Al6AsN2P3 (space group Cm) by DFT-PBEsol → heat of formation -0.6 eV/atom
Cd7SeTe7Zn (space group R3m) by DFT-HSE06 (remark: doubtful: it includes the strain energy of another functional's geometry) → heat of formation -0.6 eV/atom
AlInS3 (space group Pm-3m) by DFT-r2SCAN → heat of formation -0.3 eV/atom
Nb4Zn3 (space group P6/mmm) by mBEEF → heat of formation -0.1 eV/atom
Cd6S4SeTe (space group P3m1) by PBEsol+D3(BJ) (remark: doubtful: it includes the strain energy of another functional's geometry) → heat of formation -0.5 eV/atom
Hg4S5Sn (space group P3m1) by DFT-r2SCAN (remark: doubtful) → heat of formation -0.2 eV/atom
U3Si (space group Pm-3m) by DFT-r2SCAN → heat of formation -0.2 eV/atom; vs expt.: U3Si (I4/mcm): formation enthalpy = -100 kJ/mol (fluorine bomb calorimetry)
SrZrSb2 (space group R-3m) by PET-OMAD-S (machine-learned potential) → heat of formation -0.8 eV/atom
C4MoNb2Ta (space group Cm) by DFT-r2SCAN → heat of formation -0.5 eV/atom
Cu6NbY2 (space group P6/mmm) by r2SCAN+D3(BJ)-ATM+SOC → heat of formation 0.0 eV/atom
Ba4SSe4Sr (space group Immm) by DFT-HSE06 → heat of formation -2.3 eV/atom
ScLiIn2 (space group P4/mmm) by DFT-PBEsol → heat of formation -0.4 eV/atom
AsTa (space group Cmcm) by DFT-r2SCAN → heat of formation -0.5 eV/atom
MgCd2SSe2 (space group Cmc21) by PET-OMat-S (machine-learned potential) → heat of formation -0.9 eV/atom
Cu4GeHg2S8Sn (space group Amm2) by MACE-MPA-0 (machine-learned potential) → heat of formation -0.3 eV/atom
O8Pb2Zr3 (space group C2/m) by mBEEF (remark: doubtful: it includes the strain energy of another functional's geometry) → heat of formation -2.9 eV/atom
V6AlGa (space group P-4m2) by DFT-PBEsol → heat of formation -0.2 eV/atom
NiSi3Zr (space group Cmmm) by DFT-HSE06 → heat of formation -0.7 eV/atom
Au3CoTi4 (space group P4/mmm) by MACE-MPA-0 (machine-learned potential) → heat of formation -0.3 eV/atom
AgBr4CuZn (space group P1), P1-ordered, unlike-pair fraction 67% by OFR2 (remark: doubtful: it includes the strain energy of another functional's geometry) → heat of formation -0.7 eV/atom
CHf2Zn (space group Cmcm) by SOGGA (remark: doubtful: it includes the strain energy of another functional's geometry) → heat of formation -0.7 eV/atom
Mg2O8Ru3 (space group C2/m) by DFT-HSE06 (remark: doubtful) → heat of formation -1.5 eV/atom
Ti3Cu4SiGe (space group P-6) by PET-OMAD-S (machine-learned potential) → heat of formation -0.4 eV/atom
NiSiV6 (space group Pm-3) by DFT-PBEsol → heat of formation -0.3 eV/atom